Relaxed structures from a DFT study of interstitial P in GeSe2 (I-42d)

They can include metastable forms and reference structures, such as a clean host or a free molecule. Learned potentials proposed many of the starting structures, and made any amorphous part.

A periodic cell (Ge16PSe32, charge +3), relaxed in r2SCAN+rVV10 with forces of up to 0.15 eV/Å left:
49
Lattice="-11.5864 0 0 0 -11.5864 0 -5.7932 -5.7932 9.6418" pbc="T T T"
Ge -11.508 -5.707 0.127
Ge -5.858 -0.081 0.118
P -2.893 -2.884 0.598
Se -7.427 -7.392 1.137
Se -4.406 -10.176 1.203
Se -9.967 -10.022 1.188
Se -1.382 -7.194 1.216
Se -9.987 -4.246 1.175
Se -7.38 -1.539 1.164
Se -4.676 -4.62 1.304
Se -1.131 -1.183 1.322
Ge -5.89 -8.733 2.385
Ge -11.506 -8.644 2.404
Ge -11.411 -2.886 2.472
Ge -5.96 -2.908 2.457
Se -4.267 -13.077 3.323
Se -13.072 -4.318 3.364
Se -12.999 -10.112 3.517
Se -4.407 -7.269 3.516
Se -10.097 -7.204 3.647
Se -7.276 -10.167 3.656
Se -10.096 -13.042 3.791
Se -7.236 -4.329 3.804
Ge -2.921 -8.699 4.69
Ge -2.876 -2.899 4.698
Ge -8.689 -8.682 4.835
Ge -8.678 -14.478 5.019
Se -4.382 -10.176 5.846
Se -13.061 -13.04 5.926
Se -13.039 -7.255 5.865
Se -4.295 -4.314 5.936
Se -10.233 -10.05 6.037
Se -7.142 -7.329 6.048
Se -7.282 -12.932 6.182
Se -10.076 -4.439 6.194
Ge -14.551 -11.59 7.079
Ge -14.42 -5.798 7.08
Ge -8.879 -11.523 7.261
Ge -8.484 -5.835 7.261
Se -12.883 -16.064 8.329
Se -16.078 -12.914 8.345
Se -13.099 -10.186 8.309
Se -15.875 -7.192 8.318
Se -7.198 -15.881 8.477
Se -10.157 -13.067 8.473
Se -7.368 -9.97 8.575
Se -10 -7.405 8.578
Ge -17.122 -17.198 9.517
Ge -11.852 -11.77 9.503

A periodic cell (Ge16PSe32, charge +2, atomic moments summing to 0.6 μB), relaxed in r2SCAN+rVV10:
49
Lattice="-11.5864 0 0 0 -11.5864 0 -5.7932 -5.7932 9.6418" pbc="T T T"
Ge -11.486 -5.783 0.16
P -2.781 -3.222 0.492
Se -7.246 -1.527 1.071
Se -4.41 -10.16 1.193
Se -10.034 -10.009 1.186
Se -7.403 -7.397 1.2
Se -10.036 -4.233 1.186
Se -1.236 -1.247 1.237
Se -1.407 -7.203 1.278
Se -4.561 -4.739 1.398
Ge -5.886 -8.774 2.426
Ge -5.828 -2.866 2.39
Ge -11.541 -8.676 2.454
Ge -11.462 -2.832 2.462
Se -4.213 -13.053 3.387
Se -10.059 -12.942 3.65
Se -13.032 -10.149 3.562
Se -4.419 -7.319 3.589
Se -12.927 -4.31 3.592
Se -7.287 -10.207 3.685
Se -10.128 -7.228 3.689
Se -7.191 -4.259 3.706
Ge -2.859 -2.893 4.747
Ge -2.926 -8.727 4.768
Ge -8.662 -14.396 4.88
Ge -8.681 -8.688 4.856
Se -13.056 -7.253 5.917
Se -4.33 -4.316 5.918
Se -13.047 -13.027 5.982
Se -4.377 -10.177 5.964
Se -10.088 -4.33 6.008
Se -7.26 -12.928 6.136
Se -10.216 -10.047 6.09
Se -7.205 -7.268 6.055
Ge -14.459 -5.77 7.103
Ge -14.525 -11.605 7.161
Ge -8.877 -11.589 7.236
Ge -8.61 -5.744 7.199
Se -13.041 -15.923 8.34
Se -15.895 -7.181 8.344
Se -10.198 -7.169 8.3
Se -7.219 -15.86 8.434
Se -16.025 -12.985 8.395
Se -13.06 -10.204 8.395
Se -10.143 -13.119 8.48
Se -7.295 -10.099 8.53
Ge -17.203 -17.214 9.533
Ge -11.797 -11.801 9.564
Ge -11.637 -5.765 9.588

A periodic cell (Ge16PSe32, charge +3), relaxed in r2SCAN+rVV10 with forces of up to 0.10 eV/Å left:
49
Lattice="-11.5864 0 0 0 -11.5864 0 -5.7932 -5.7932 9.6418" pbc="T T T"
Ge -0.073 -0.33 0.021
Ge -5.775 -0.118 0.038
Ge -5.734 -5.694 0.068
Ge -0.053 -5.564 0.051
Se -10.3 -9.969 0.671
Se -1.434 -7.383 0.806
Se -4.339 -10.181 1.157
Se -7.179 -7.189 1.208
Se -4.281 -4.322 1.327
Se -7.203 -1.511 1.304
Se -10.241 -4.354 1.475
Se -1.478 -1.493 1.472
Ge -11.632 -8.665 2.298
Ge -5.776 -8.717 2.344
Ge -5.758 -2.917 2.53
Ge -11.645 -2.913 2.715
Se -7.288 -10.187 3.443
Se -13.002 -10.144 3.516
Se -10.158 -7.283 3.475
Se -4.305 -7.26 3.524
Se -7.181 -4.399 3.722
Se -10.104 -13.066 3.815
Se -4.407 -12.978 3.769
Se -13.156 -4.338 3.885
Ge -8.71 -8.777 4.665
Ge -2.86 -8.669 4.726
Ge -8.637 -2.987 4.928
Ge -14.56 -14.36 5.01
Se -4.249 -10.149 5.947
Se -7.309 -7.29 5.865
Se -10.087 -10.199 5.955
Se -13.11 -7.172 5.998
Se -10.192 -4.371 6.068
Se -12.974 -13.092 6.194
Se -7.167 -13.095 6.193
Se -4.487 -4.253 6.382
Ge -8.889 -6.046 7.077
Ge -14.258 -11.375 7.175
Ge -8.654 -11.522 7.283
Ge -14.535 -5.937 7.407
P -5.67 -14.558 8.287
Se -7.205 -9.979 8.372
Se -10.213 -7.438 8.434
Se -13.052 -16.062 8.505
Se -10.127 -12.935 8.458
Se -12.924 -9.966 8.489
Se -15.973 -7.501 8.473
Se -7.52 -16.333 8.608
Se -15.619 -12.66 8.741

A periodic cell (Ge16PSe32, charge +1), relaxed in r2SCAN+rVV10 with forces of up to 0.16 eV/Å left:
49
Lattice="-11.5864 0 0 0 -11.5864 0 -5.7932 -5.7932 9.6418" pbc="T T T"
Se -7.166 -7.408 0.892
Se -10.24 -10.102 1.135
Se -1.542 -7.183 1.112
P -10.22 -4.232 1.123
Se -7.266 -1.412 1.131
Se -4.37 -10.222 1.187
Se -4.371 -4.343 1.214
Se -1.502 -1.412 1.188
Ge -11.843 -8.8 2.26
Ge -5.798 -8.701 2.303
Ge -5.717 -2.731 2.306
Ge -11.647 -2.87 2.39
Se -9.283 -5.454 2.761
Se -7.389 -10.061 3.456
Se -10.179 -12.988 3.572
Se -4.271 -12.947 3.573
Se -13.229 -10.202 3.558
Se -4.425 -7.245 3.558
Se -13.073 -4.322 3.606
Se -7.108 -4.12 3.683
Se -10.678 -7.383 3.832
Ge -2.904 -14.45 4.816
Ge -8.757 -8.651 4.759
Ge -3.025 -8.705 4.79
Ge -8.742 -14.338 4.861
Se -7.365 -7.082 5.829
Se -13.048 -13.004 6.02
Se -7.21 -12.938 5.987
Se -10.134 -10.111 6.018
Se -4.431 -10.145 6.03
Se -13.161 -7.253 5.985
Se -4.39 -4.285 6.003
Se -10.191 -4.183 6.091
Ge -14.518 -11.571 7.2
Ge -8.629 -11.496 7.213
Ge -14.588 -5.806 7.191
Ge -8.779 -5.728 7.188
Se -10.233 -7.209 8.316
Se -13.167 -15.929 8.402
Se -7.296 -15.92 8.391
Se -15.941 -13.039 8.402
Se -10.123 -12.916 8.364
Se -13.101 -10.098 8.408
Se -16.061 -7.258 8.361
Se -7.208 -10.07 8.466
Ge -11.643 -5.75 9.548
Ge -17.358 -11.585 9.615
Ge -11.598 -11.515 9.565
Ge -5.87 -5.801 9.576

A periodic cell (Ge32PSe64, charge +1), relaxed in r2SCAN+rVV10:
97
Lattice="0 -11.5864 -9.6418 -11.5864 0 -9.6418 11.5864 0 -9.6418" pbc="T T T"
Se -1.421 -10.102 -25.304
Ge -2.858 -8.665 -24.094
Se -4.319 -10.106 -22.914
Se 1.488 -10.125 -22.895
Se -1.427 -7.204 -22.902
Ge -2.891 -11.573 -21.724
Ge 2.932 -11.56 -21.683
Ge 2.907 -5.8 -21.683
Se -4.365 -7.208 -20.555
Se -7.278 -10.109 -20.54
Se -1.435 -10.142 -20.521
Se 1.475 -7.27 -20.486
Se -1.441 -4.356 -20.471
Se 4.344 -10.136 -20.424
Ge -5.792 -11.517 -19.351
Ge 11.574 -11.569 -19.263
Ge 0.008 -5.837 -19.314
Se 4.473 -7.401 -18.177
P 1.312 -4.252 -18.165
Se -10.137 -10.128 -18.081
Se -4.363 -10.079 -18.138
Se 1.394 -10.104 -18.089
Se -7.244 -7.216 -18.11
Se -1.524 -7.21 -18.119
Se -4.349 -4.354 -18.074
Se -1.473 -1.403 -18.05
Se 7.304 -10.259 -18.014
Ge -0.218 -8.809 -16.974
Ge -11.56 -8.668 -16.872
Ge -5.813 -8.664 -16.903
Ge 5.9 -8.745 -16.878
Ge -5.797 -2.919 -16.86
Ge -0.068 -2.888 -16.859
Se 2.273 -5.465 -16.58
Se -1.604 -10.214 -15.69
Se -7.233 -10.11 -15.683
Se 4.295 -10.111 -15.744
Se 7.26 -7.25 -15.662
Se -10.116 -7.231 -15.664
Se -4.364 -7.245 -15.675
Se -7.247 -4.357 -15.657
Se -4.355 -1.476 -15.654
Se 1.469 -1.469 -15.706
Se -1.478 -4.342 -15.635
Se 4.563 -4.171 -15.611
Se 0.98 -7.41 -15.399
Ge -8.669 -8.672 -14.461
Ge 2.903 -8.698 -14.48
Ge -8.694 -2.911 -14.463
Ge -2.992 -8.723 -14.445
Ge -2.927 -2.909 -14.43
Ge 2.913 -2.832 -14.429
Se 4.293 -7.127 -13.407
Se 1.456 -10.138 -13.278
Se 7.28 -4.289 -13.282
Se -7.257 -1.455 -13.263
Se -1.463 -1.452 -13.271
Se 4.381 -1.394 -13.263
Se -4.398 -10.168 -13.209
Se -1.532 -7.307 -13.224
Se -7.228 -7.237 -13.241
Se -4.367 -4.352 -13.226
Se -10.125 -4.348 -13.235
Se 1.469 -4.248 -13.182
Ge 8.698 -5.767 -12.077
Ge -2.914 -5.792 -12.039
Ge 2.89 -5.757 -12.045
Ge 8.679 -0.002 -12.027
Se 1.465 -7.233 -10.873
Se -1.413 -4.362 -10.893
Se 4.368 -4.337 -10.869
Se -4.361 -1.402 -10.884
Se 1.483 -1.432 -10.862
Se -1.452 -10.138 -10.842
Se -4.34 -7.217 -10.817
Se -7.279 -4.355 -10.785
Se 7.238 -1.456 -10.837
Se -10.164 -1.432 -10.839
Ge 0.017 -5.793 -9.658
Ge 5.804 -5.783 -9.659
Ge 0.01 -0.008 -9.693
Ge -5.779 -5.777 -9.63
Ge 5.803 -0.02 -9.616
Se -4.311 -4.328 -8.451
Se 1.461 -4.342 -8.467
Se -7.202 -1.391 -8.478
Se -1.416 -1.448 -8.478
Se -1.42 -7.229 -8.442
Se 4.357 -1.468 -8.425
Ge 0.02 -2.897 -7.262
Ge -5.658 -2.742 -7.321
Se -1.44 -4.315 -6.05
Se -4.234 -1.345 -6.059
Se 1.448 -1.466 -6.029
Ge -2.848 -2.85 -4.839
Se -1.435 -1.421 -3.589
Ge 2.891 -0.017 -2.419

A periodic cell (Ge16PSe32, atomic moments summing to 0.6 μB), relaxed in r2SCAN+rVV10:
49
Lattice="-11.5864 0 0 0 -11.5864 0 -5.7932 -5.7932 9.6418" pbc="T T T"
Ge -5.834 -0.016 0.026
Ge -5.881 -5.822 0.053
P -10.444 -3.953 0.675
Se -10.211 -10.069 1.138
Se -4.366 -10.208 1.245
Se -7.256 -7.381 1.212
Se -1.482 -7.171 1.165
Se -4.403 -4.368 1.207
Se -7.271 -1.481 1.232
Se -1.565 -1.215 1.154
Se -9.305 -5.01 2.175
Ge -11.726 -2.782 2.21
Ge -11.694 -8.69 2.351
Ge -5.801 -8.748 2.441
Ge -5.749 -2.844 2.43
Se -10.161 -13.06 3.472
Se -13.171 -10.107 3.541
Se -13.044 -4.28 3.503
Se -4.264 -12.966 3.553
Se -7.288 -10.174 3.636
Se -4.411 -7.244 3.632
Se -10.356 -7.355 3.777
Se -6.933 -4.226 3.934
Ge -8.782 -2.913 4.745
Ge -14.431 -14.43 4.763
Ge -8.772 -8.772 4.837
Ge -2.927 -8.646 4.831
Se -13.015 -12.994 6.005
Se -7.409 -13.014 5.996
Se -10.289 -10.181 5.985
Se -4.355 -10.118 6.015
Se -7.368 -7.253 5.992
Se -13.044 -7.225 6.036
Se -10.222 -4.347 5.976
Se -4.269 -4.273 6.002
Ge -14.509 -11.593 7.195
Ge -8.877 -11.624 7.2
Ge -8.78 -5.77 7.2
Ge -14.457 -5.734 7.203
Se -7.313 -15.854 8.306
Se -16.016 -13.011 8.345
Se -7.424 -10.15 8.324
Se -15.997 -7.127 8.346
Se -10.195 -7.227 8.421
Se -13.045 -15.926 8.477
Se -10.228 -13.062 8.5
Se -13.097 -10.174 8.464
Ge -5.868 -17.273 9.536
Ge -5.894 -11.531 9.486

A periodic cell (Ge32PSe64, charge +3), relaxed in r2SCAN+rVV10:
97
Lattice="0 -11.5864 -9.6418 -11.5864 0 -9.6418 11.5864 0 -9.6418" pbc="T T T"
Se -1.328 -10.029 -25.227
Ge 2.897 -8.698 -24.019
Se -4.316 -10.134 -22.99
Se 1.479 -10.118 -22.757
Se -1.529 -7.096 -22.821
Ge 2.877 -5.765 -21.641
Se -7.19 -10.133 -20.591
Se 4.537 -10.277 -20.492
Se -1.459 -10.163 -20.538
Se -4.393 -7.31 -20.504
Se 1.254 -7.112 -20.496
Se -1.617 -4.194 -20.381
Ge -0.006 -5.728 -19.09
P -2.895 -2.896 -18.784
Se -4.375 -10.121 -18.12
Se 1.405 -10.126 -18.132
Se -9.98 -9.984 -18.056
Se -7.403 -7.401 -18.052
Se 4.392 -7.259 -18.131
Se 1.496 -4.204 -18.121
Se 7.287 -10.189 -18.015
Se -1.494 -7.196 -18.016
Se -4.6 -4.685 -17.995
Se -1.195 -1.116 -17.998
Ge -5.867 -8.795 -16.853
Ge -0.021 -8.712 -16.885
Ge 5.815 -8.675 -16.882
Ge -5.918 -3.009 -16.809
Ge 0.124 -2.795 -16.812
Se -1.473 -4.263 -15.869
Se -4.332 -1.535 -15.858
Se -1.489 -10.169 -15.73
Se 4.37 -10.134 -15.719
Se 1.423 -7.251 -15.722
Se 7.281 -7.217 -15.726
Se 4.358 -4.315 -15.737
Se -7.277 -10.193 -15.564
Se -4.468 -7.358 -15.584
Se -10.104 -7.198 -15.558
Se -7.337 -4.439 -15.614
Se 1.536 -1.36 -15.615
Ge 2.897 -8.691 -14.558
Ge -2.914 -8.761 -14.467
Ge 8.708 -8.624 -14.463
Ge -2.897 -2.898 -14.514
Ge 2.968 -2.886 -14.468
Se 1.491 -10.165 -13.358
Se -1.476 -7.248 -13.356
Se 4.302 -7.212 -13.363
Se -4.337 -4.363 -13.356
Se -1.455 -1.433 -13.361
Se 1.428 -4.28 -13.338
Se 7.135 -4.232 -13.306
Se -7.22 -1.512 -13.339
Se -4.263 -10.289 -13.182
Se -10.172 -4.347 -13.212
Se 4.381 -1.448 -13.221
Se -7.273 -7.273 -13.119
Ge 2.989 -11.564 -12.182
Ge 2.803 -5.818 -12.183
Ge -2.891 -5.801 -12.12
Ge 8.441 -5.755 -12.093
Ge -2.9 -0.001 -12.119
Ge 2.918 -0.041 -11.997
Se 1.392 -7.252 -10.956
Se -1.406 -10.073 -10.862
Se -4.332 -7.227 -10.9
Se 4.274 -4.431 -10.92
Se -1.452 -4.348 -10.932
Se -4.346 -1.451 -10.935
Se -10.071 -1.367 -10.926
Se -7.248 -4.339 -10.821
Se 1.454 -1.467 -10.822
Se 7.41 -1.605 -10.739
Ge 0.26 -11.358 -9.762
Ge 5.531 -6.026 -9.758
Ge -5.76 -5.787 -9.67
Ge -0.021 -5.798 -9.723
Ge -5.771 -0.001 -9.721
Ge -0.028 -0.016 -9.669
Ge 5.8 -0.073 -9.444
Se -1.418 -7.26 -8.475
Se 1.414 -4.391 -8.474
Se -4.325 -4.324 -8.488
Se 4.298 -1.594 -8.472
Se -1.465 -1.475 -8.484
Se -7.208 -1.408 -8.473
Ge -5.768 -2.875 -7.293
Ge -0.026 -2.929 -7.29
Ge 0.072 -8.591 -7.21
Se -1.461 -4.373 -6.066
Se 1.427 -1.486 -6.085
Se -4.339 -1.43 -6.063
Ge -2.897 -2.9 -4.905
Ge 2.827 -2.911 -4.819
Se -1.343 -1.566 -3.668
Ge -2.648 -0.044 -2.454

A periodic cell (Ge32PSe64, charge +2, atomic moments summing to 0.6 μB), relaxed in r2SCAN+rVV10:
97
Lattice="0 -11.5864 -9.6418 -11.5864 0 -9.6418 11.5864 0 -9.6418" pbc="T T T"
Se -1.348 -10.077 -25.278
Ge 2.896 -8.687 -24.025
Se -4.301 -10.154 -22.967
Se 1.45 -10.112 -22.802
Se -1.489 -7.162 -22.847
Ge -2.884 -11.581 -21.708
Ge 2.883 -11.581 -21.618
Ge 2.917 -5.77 -21.645
Se -1.458 -10.15 -20.474
Se -7.179 -10.144 -20.548
Se -4.372 -7.362 -20.493
Se 1.369 -7.183 -20.486
Se 4.319 -10.133 -20.4
Se -1.562 -4.377 -20.363
Ge 5.792 -11.545 -19.219
Ge 0.068 -5.82 -19.09
P -2.828 -3.304 -18.757
Se -4.362 -10.136 -18.07
Se 1.41 -10.132 -18.067
Se -9.991 -9.987 -18.076
Se 4.388 -7.206 -18.057
Se 1.494 -4.247 -18.077
Se 7.267 -10.134 -18.04
Se -7.369 -7.397 -18.042
Se -1.456 -7.227 -17.984
Se -1.237 -1.222 -18.023
Se -4.526 -4.797 -17.86
Ge 5.821 -8.661 -16.86
Ge -11.516 -8.619 -16.859
Ge -5.846 -8.786 -16.822
Ge -0.017 -8.73 -16.814
Ge -5.832 -2.936 -16.825
Ge 0.097 -2.813 -16.8
Se -4.238 -1.519 -15.825
Se 4.377 -10.121 -15.691
Se 1.432 -7.258 -15.666
Se 7.291 -7.224 -15.678
Se -1.363 -4.301 -15.669
Se 4.358 -4.291 -15.663
Se -7.274 -10.183 -15.559
Se -1.488 -10.158 -15.641
Se -4.441 -7.321 -15.592
Se -10.118 -7.208 -15.57
Se -7.265 -4.384 -15.641
Se 1.53 -1.366 -15.625
Ge 2.915 -8.69 -14.501
Ge 8.726 -8.671 -14.475
Ge -2.855 -2.904 -14.455
Ge -2.912 -8.708 -14.424
Ge 2.947 -2.849 -14.425
Se 1.501 -10.152 -13.297
Se -1.468 -7.203 -13.306
Se 4.327 -7.207 -13.312
Se -4.327 -4.338 -13.296
Se 1.452 -4.276 -13.267
Se -7.204 -1.486 -13.315
Se -1.434 -1.423 -13.288
Se -4.303 -10.162 -13.177
Se -7.244 -7.251 -13.17
Se -10.129 -4.359 -13.229
Se 7.169 -4.255 -13.227
Se 4.357 -1.427 -13.163
Ge 2.984 -11.576 -12.128
Ge -2.892 -5.779 -12.058
Ge 2.851 -5.794 -12.12
Ge 8.482 -5.84 -12.108
Ge -2.802 -11.573 -12.022
Se 1.432 -7.221 -10.892
Se 4.34 -4.416 -10.859
Se -1.447 -4.332 -10.864
Se -10.056 -1.382 -10.872
Se -4.327 -1.447 -10.879
Se 7.196 -1.388 -10.886
Se -1.407 -10.089 -10.82
Se -4.339 -7.204 -10.843
Se -7.235 -4.326 -10.806
Se 1.434 -1.448 -10.802
Ge 0.208 -11.417 -9.697
Ge 5.597 -6.037 -9.729
Ge 0 -5.777 -9.666
Ge -5.766 -0.006 -9.671
Ge -5.759 -5.756 -9.615
Ge -0.027 -0.012 -9.612
Se 4.382 -1.545 -8.491
Se -1.41 -7.23 -8.434
Se 1.432 -4.357 -8.427
Se -4.321 -4.301 -8.424
Se -1.467 -1.461 -8.416
Se -7.208 -1.412 -8.428
Ge -5.768 -2.86 -7.223
Ge -0.016 -2.911 -7.231
Se -1.461 -4.345 -6.004
Se 1.443 -1.472 -6.038
Se -4.345 -1.425 -5.978
Ge -2.885 -2.877 -4.815
Ge 2.873 -2.9 -4.816
Se -1.414 -1.5 -3.558

A periodic cell (Ge16PSe32, charge +1), relaxed in r2SCAN+rVV10 with forces of up to 0.11 eV/Å left:
49
Lattice="-11.5864 0 0 0 -11.5864 0 -5.7932 -5.7932 9.6418" pbc="T T T"
Ge -0.049 -0.028 0.021
Ge -5.675 -5.879 0.123
Se -9.943 -4.302 1.045
Se -7.299 -1.499 0.959
Se -4.409 -10.189 1.142
Se -1.335 -7.315 1.08
Se -10.154 -10.213 1.212
Se -7.216 -7.201 1.308
Se -4.167 -4.043 1.284
Se -1.425 -1.524 1.264
Ge -11.366 -2.864 2.302
Ge -5.888 -8.854 2.415
Ge -11.553 -8.721 2.406
Ge -5.885 -2.649 2.428
P -3.095 -4.608 3.418
Se -12.466 -4.647 3.471
Se -10.01 -13 3.597
Se -7.354 -10.27 3.602
Se -13.036 -10.142 3.595
Se -4.467 -7.403 3.624
Se -10.117 -7.31 3.649
Se -7.176 -4.265 3.567
Se -4.692 -12.701 3.745
Ge -8.624 -14.455 4.848
Ge -3.4 -14.335 4.833
Ge -8.687 -8.762 4.848
Ge -14.473 -8.714 4.813
Se -13.117 -13.205 5.791
Se -7.222 -7.245 5.947
Se -13.14 -7.139 5.977
Se -10.094 -4.309 6.014
Se -7.214 -13.049 6.13
Se -10.128 -10.161 6.111
Se -4.214 -10.174 6.14
Se -4.609 -4.194 6.333
Ge -14.312 -11.684 7.21
Ge -8.685 -5.851 7.178
Ge -14.6 -5.713 7.213
Ge -8.66 -11.596 7.296
Se -13.051 -15.894 8.338
Se -10.215 -7.264 8.295
Se -15.803 -13.049 8.441
Se -12.824 -10.237 8.426
Se -15.968 -7.222 8.419
Se -7.37 -16.003 8.53
Se -7.176 -10.166 8.457
Se -10.01 -13.075 8.585
Ge -11.624 -5.784 9.497
Ge -17.244 -11.579 9.624

A periodic cell (Ge16PSe32, charge +3), relaxed in r2SCAN+rVV10:
49
Lattice="-11.5864 0 0 0 -11.5864 0 -5.7932 -5.7932 9.6418" pbc="T T T"
Se -1.04 -7.527 0.936
Se -4.745 -4.044 0.873
Se -1.346 -1.432 1.143
Se -10.003 -10.196 1.204
Se -4.453 -10.135 1.212
Se -7.444 -7.238 1.246
Se -9.921 -4.345 1.208
Se -7.355 -1.402 1.174
P -2.891 -5.742 1.253
Ge -11.488 -2.902 2.281
Ge -5.895 -8.671 2.367
Ge -11.394 -8.866 2.541
Ge -5.966 -2.714 2.525
Se -13.086 -4.451 3.306
Se -4.323 -7.14 3.409
Se -4.293 -12.99 3.514
Se -13.076 -10.173 3.53
Se -10.159 -13.063 3.612
Se -7.215 -10.126 3.673
Se -10.123 -7.304 3.749
Se -7.214 -4.284 3.745
Ge -2.838 -8.606 4.686
Ge -2.954 -2.987 4.65
Ge -8.733 -14.451 4.894
Ge -8.656 -8.735 4.942
Se -13.029 -13.124 5.774
Se -4.331 -10.091 5.803
Se -12.995 -7.189 5.916
Se -4.352 -4.382 5.922
Se -7.274 -13.008 6.136
Se -10.132 -4.312 6.104
Se -10.158 -10.159 6.162
Se -7.233 -7.324 6.168
Ge -14.485 -11.624 6.912
Ge -14.46 -5.785 7.147
Ge -8.73 -11.604 7.325
Ge -8.67 -5.778 7.284
Se -15.944 -13.02 8.145
Se -13.068 -10.215 8.168
Se -13.057 -15.913 8.372
Se -7.178 -15.909 8.407
Se -15.887 -7.224 8.361
Se -10.154 -7.198 8.449
Se -9.949 -12.961 8.948
Se -7.455 -10.269 8.967
Ge -17.065 -11.596 9.614
Ge -11.886 -11.621 9.609
Ge -17.291 -5.764 9.584
Ge -11.657 -5.777 9.606

A periodic cell (Ge16PSe32, charge +2, atomic moments summing to 0.5 μB), relaxed in r2SCAN+rVV10:
49
Lattice="-11.5864 0 0 0 -11.5864 0 -5.7932 -5.7932 9.6418" pbc="T T T"
Ge -11.496 -5.819 0.032
Ge -5.942 -5.608 0.193
Se -4.452 -9.98 0.886
Se -10.111 -10.247 1.123
Se -7.329 -7.249 1.181
Se -10.074 -4.368 1.237
Se -1.428 -1.52 1.18
Se -1.333 -7.27 1.259
Se -4.376 -4.287 1.346
Se -7.242 -1.465 1.313
Ge -11.532 -8.831 2.367
Ge -5.87 -8.616 2.445
Ge -11.561 -2.933 2.395
Ge -5.761 -2.828 2.57
Se -13.071 -10.235 3.503
Se -10.13 -13.067 3.614
Se -7.196 -10.215 3.559
Se -10.12 -7.397 3.612
Se -4.308 -7.278 3.565
Se -13.025 -4.35 3.604
Se -4.304 -12.979 3.749
Se -7.194 -4.339 3.68
Ge -2.862 -8.775 4.745
Ge -8.664 -8.805 4.801
Ge -8.747 -2.967 4.806
Ge -14.415 -14.491 4.862
Se -10.156 -4.597 5.829
Se -13.036 -7.283 5.915
Se -10.091 -10.283 6.011
Se -4.294 -10.18 5.998
Se -7.22 -7.385 6.016
Se -4.341 -4.356 5.996
Se -7.249 -13.251 6.123
Se -12.952 -13.061 6.087
Ge -14.575 -5.944 7.111
Ge -14.436 -11.599 7.226
Ge -8.487 -11.556 7.153
Ge -8.675 -5.925 7.169
Se -7.259 -16.045 8.373
Se -15.87 -13.038 8.432
Se -13.009 -10.08 8.391
Se -7.131 -10.136 8.442
Se -15.986 -7.372 8.358
Se -10.108 -7.375 8.425
Se -13.19 -16.125 8.457
P -10.721 -14.661 8.487
Se -9.753 -12.655 9.021
Ge -11.67 -6.01 9.532
Ge -5.79 -5.892 9.587

A periodic cell (Ge16PSe32, atomic moments summing to 0.5 μB), relaxed in r2SCAN+rVV10:
49
Lattice="-11.5864 0 0 0 -11.5864 0 -5.7932 -5.7932 9.6418" pbc="T T T"
Ge -5.818 -5.835 0.059
P -9.817 -3.198 0.946
Se -7.211 -1.344 1.088
Se -10.131 -10.117 1.18
Se -4.283 -10.096 1.21
Se -1.535 -7.525 1.217
Se -4.387 -4.322 1.192
Se -1.554 -1.115 1.172
Se -7.209 -7.293 1.311
Se -10.006 -5.334 1.525
Ge -5.814 -2.808 2.332
Ge -11.55 -2.467 2.292
Ge -11.634 -8.848 2.496
Ge -5.739 -8.727 2.474
Se -12.869 -4.173 3.34
Se -4.31 -12.995 3.524
Se -7.218 -10.189 3.632
Se -7.32 -4.167 3.566
Se -4.309 -7.288 3.696
Se -10.235 -12.734 3.818
Se -13.069 -10.246 3.753
Se -10.254 -7.422 3.82
Ge -2.796 -2.877 4.634
Ge -8.773 -14.308 4.792
Ge -8.63 -8.762 4.896
Ge -14.454 -8.722 4.919
Se -4.223 -4.376 5.79
Se -10.155 -4.317 5.889
Se -13.033 -13.041 5.971
Se -7.213 -7.191 5.951
Se -7.262 -12.997 6.059
Se -4.348 -10.135 6.116
Se -12.991 -7.258 6.087
Se -10.047 -10.057 6.272
Ge -8.678 -5.717 7.104
Ge -14.54 -11.708 7.223
Ge -14.424 -5.718 7.164
Ge -8.631 -11.58 7.379
Se -7.243 -15.797 8.233
Se -16.01 -13.288 8.194
Se -16.046 -7.083 8.274
Se -13.044 -15.845 8.424
Se -10.108 -7.125 8.365
Se -10.104 -13.043 8.527
Se -13.103 -10.264 8.46
Se -7.104 -10.259 8.651
Ge -5.858 -17.199 9.538
Ge -11.53 -17.266 9.592
Ge -5.803 -11.979 9.636

A periodic cell (Ge16PSe32, charge +3), relaxed in HSE06:
49
Lattice="-11.5864 0 0 0 -11.5864 0 -5.7932 -5.7932 9.6418" pbc="T T T"
Ge -11.531 -5.688 0.144
Ge -5.843 -0.099 0.124
P -2.885 -2.887 0.535
Se -7.406 -7.409 1.14
Se -4.412 -10.197 1.219
Se -9.98 -10.006 1.187
Se -1.379 -7.183 1.234
Se -10.041 -4.215 1.18
Se -7.328 -1.567 1.166
Se -4.656 -4.612 1.271
Se -1.159 -1.187 1.29
Ge -5.883 -8.739 2.389
Ge -11.502 -8.639 2.404
Ge -11.455 -2.868 2.488
Ge -5.917 -2.921 2.471
Se -4.272 -13.088 3.369
Se -13.071 -4.299 3.411
Se -12.997 -10.094 3.505
Se -4.391 -7.288 3.502
Se -10.106 -7.2 3.645
Se -7.266 -10.172 3.651
Se -10.112 -13.045 3.797
Se -7.218 -4.319 3.812
Ge -2.915 -8.702 4.693
Ge -2.887 -2.897 4.725
Ge -8.688 -8.683 4.797
Ge -8.682 -14.479 5.004
Se -4.376 -10.155 5.849
Se -13.038 -7.264 5.86
Se -13.089 -13.039 5.96
Se -10.217 -10.034 6.017
Se -7.157 -7.347 6.029
Se -4.276 -4.33 5.966
Se -7.314 -12.923 6.178
Se -10.051 -4.454 6.183
Ge -14.572 -11.58 7.085
Ge -14.404 -5.814 7.088
Ge -8.906 -11.521 7.249
Ge -8.458 -5.838 7.246
Se -12.835 -16.099 8.306
Se -16.131 -12.872 8.33
Se -13.107 -10.209 8.319
Se -15.869 -7.174 8.335
Se -7.19 -15.893 8.471
Se -10.164 -13.055 8.473
Se -7.397 -9.963 8.566
Se -9.962 -7.409 8.57
Ge -17.123 -17.192 9.526
Ge -11.852 -11.775 9.512
